TiOBr in No. 59 by SCAN → calculated electronic band gap 0.46 eV; vs measured: band gap = 2.0 eV (single crystal, transmittance edge)
huebnerite MnWO₄, structure optimized with r2SCAN+U by G0W0 from r2SCAN+U → calculated electronic band gap 3.42 eV
Tl4CdI6 in P4/mnc by r2SCAN, corrected for spin-orbit coupling → calculated electronic band gap 2.10 eV; vs measured: band gap = 2.8 eV
RbSn2Br5 in I4/mcm, on the r2SCAN+rVV10 structure by DD-r2SCANH with spin-orbit coupling → calculated electronic band gap 3.65 eV; vs measured: optical gap = 3.2 eV (powder, optical spectroscopy)
BaAg$_2$SnS$_4$ (barium silver tin sulfide) in No. 23 by GGA-PBE → calculated electronic band gap 0.46 eV; vs measured: band gap = 1.77 eV (orthorhombic, single crystal)
monoclinic NiP$_2$ in No. 15, on the r2SCAN structure by an optimally tuned hybrid → calculated electronic band gap 0.75 eV; vs measured: band gap = 0.5 eV (monoclinic, polycrystal, thermal gap extrapolated to 0 K, resistivity vs temperature)
RbPSe$_6$ in No. 29, on the r2SCAN+rVV10 structure by HSE06 with spin-orbit coupling → calculated electronic band gap 2.62 eV
PbFeO(BO$_3$) in No. 62 by PBE+D3 (remark: D3 may have made this false) → calculated electronic band gap 0.37 eV